{"compound": "HfTaZr2Ge2", "space_group": "P4mm, tetragonal", "method": "r2SCAN", "near-Fermi-level density of states (DOS, window half-width ≈ 0.2 eV) [states/eV per atom]": 0.647, "Hill-averaged shear modulus GH [GPa]": 53.87, "E_VRH [GPa]": 143.1, "C11 [GPa]": 181.6, "C12 [GPa]": 127.7, "C13 [GPa]": 84.72}
{"compound": "NaLiMoO4", "space_group": "I-4", "method": "r2SCAN", "electron band mass [mₑ]": 2.95}
{"compound": "MgZn5S3Te3", "space_group": "P3m1, trigonal", "system": "+1.5% uniaxial strain along [11-20]", "method": "LDA", "remark": "doubtful: the gap is so narrow that the bands may be inverted", "hole effective mass (harmonic mean over directions) [mₑ]": 0.221}
{"compound": "CrV2CN2", "space_group": "Fmmm, orthorhombic", "system": "+1% biaxial strain in the (001) plane, other dimensions held", "method": "PBEsol", "calculated energy gap [eV]": 0.00}
{"compound": "TaW3NiSi7", "space_group": "Pmm2, orthorhombic", "method": "PBEsol", "density ρ [g/cm3]": 9.124, "average nearest-neighbor distance ⟨dNN⟩ [angstrom]": 2.473, "unit-cell parameter a [angstrom]": 3.115, "b lattice parameter [angstrom]": 8.711, "length of lattice vector c [angstrom]": 6.624, "⟨dNN⟩ (Ta site, 8-fold coordination) [angstrom]": 2.647}
{"compound": "S", "space_group": "R-3, rhombohedral", "system": "at 1.5 GPa", "method": "LDA", "electron band mass [mₑ]": 0.85}
{"compound": "InSb-I", "system": "-1.6% biaxial strain in the (110) plane", "method": "HSE06", "mean atomic volume [Å³ per atom]": 34.2, "observed": "unstrained InSb (F-43m): volume = 33.98 Å³/atom (diffraction)"}
{"compound": "M'-YTaO4", "space_group": "P2/c", "system": "+1.2% shear strain between [010] and [001]", "method": "PBEsol", "calculated minimum direct energy gap [eV]": 4.428, "observed": "unstrained YTaO4 (C2/c): band gap = 5.0 eV (transmittance)"}
{"compound": "Pb5SnS5Se", "space_group": "P3m1, trigonal", "method": "PBEsol", "formation energy [eV per atom]": -0.53}
{"compound": "Pb2ZnO2Cl2", "space_group": "C2/m, monoclinic", "method": "r2SCAN+rVV10", "hole effective mass (harmonic mean over directions) [mₑ]": 1.068}
{"compound": "VZrPt2S8", "space_group": "P3m1, trigonal", "system": "at 1.5 GPa", "method": "rev-vdW-DF2", "net magnetization [μ_B/atom]": 0.09}
{"compound": "BiTaSe4", "space_group": "C2/m", "system": "on the lattice of BiTaS4", "method": "MS0", "near-Fermi-level density of states (DOS, window half-width ≈ 0.2 eV) [states/eV per atom]": 0.187}
{"compound": "BeZn2Se2Te", "space_group": "P3m1, trigonal", "method": "TM", "electron band mass [mₑ]": 0.15}
{"compound": "Cd3ZnSeTe3", "space_group": "P3m1", "method": "PET-OMat-S (machine-learned potential)", "softest optical mode frequency at q = 0 (negative if unstable) [cm-1]": 25.30}
{"compound": "Hf2Al2C3", "space_group": "C2/m", "method": "PBEsol", "mean atomic volume [Å³ per atom]": 12.5}
{"compound": "Ti2InSi", "space_group": "P4/mmm, tetragonal", "method": "RPA@r2SCAN", "formation energy [eV per atom]": -0.34}
{"compound": "Al3B3Sb4As2", "space_group": "P3m1, trigonal", "method": "PBEsol", "bulk modulus B [GPa]": 72}
{"compound": "BaSrHgGe", "space_group": "F-43m, cubic", "system": "on the lattice of BaSrHgSn", "method": "BEEF-vdW", "Hill-averaged shear modulus GH [GPa]": 14.07, "E_VRH [GPa]": 33.71, "C11 [GPa]": 45.52, "C12 [GPa]": 5.12, "C44 [GPa]": 11.01, "Poisson's ratio (Voigt–Reuss–Hill average)": 0.198}
{"compound": "Cs3TaSe4", "space_group": "I-42m, tetragonal", "method": "HSE06", "calculated energy gap [eV]": 3.14}
{"compound": "face-centered cubic Ir", "system": "-3% biaxial strain in the (110) plane", "method": "PET-OMAD-S (machine-learned potential)", "ΔE vs. the undeformed cell [meV atom⁻¹]": 69.80, "average in-plane normal stress (+ tensile, − compressive) [GPa]": -26.73}
{"compound": "Co2Ni3", "space_group": "I4/mmm, tetragonal", "method": "vdW-DF-cx", "near-Fermi-level density of states (DOS, window half-width ≈ 0.2 eV) [states/eV per atom]": 1.024, "spin polarization near the Fermi level [%]": -70.35, "maximum site-projected spin moment [μB]": 1.627}
{"compound": "Ga4Al4P5As3", "space_group": "Pmm2, orthorhombic", "system": "at 2 GPa", "method": "PBE0", "calculated energy gap [eV]": 2.69}
{"compound": "SrMoS3", "space_group": "Pm-3m", "system": "at 3 GPa", "method": "r2SCAN+SOC", "mean atomic volume [Å³ per atom]": 20.8}
{"compound": "Mg2ZrTiO6", "space_group": "R3, rhombohedral", "system": "+1% biaxial strain in the (11-20) plane", "method": "PBEsol", "strong-absorption edge at α = 10 × 10⁴ cm⁻¹ [eV]": 3.770, "spectral reflectance at 589 nm [%]": 16.33, "real refractive index (589 nm)": 2.357, "extinction coefficient κ (λ = 589 nm)": 0.000, "real refractive index (193 nm)": 2.149, "extinction coefficient κ (λ = 193 nm)": 1.171}